DFT results

IrWO5 (Amm2), -0.8% biaxial strain in the (001) plane by MACE-MPA-0 (machine-learned potential) -> average volume per atom 13.5 A^3/atom
Hf3ZrTi2N6 (P-1), +1.6% biaxial strain in the (001) plane by PET-OMat-S (machine-learned potential) -> average volume per atom 11.3 A^3/atom
PbGeAs2 (R3m) by PBE+D3(BJ) -> average volume per atom 29.8 A^3/atom
Ba (Im-3m) by PBEsol -> average volume per atom 58.5 A^3/atom [expt.: volume 63.44 Å³/atom (300 K, diffraction)]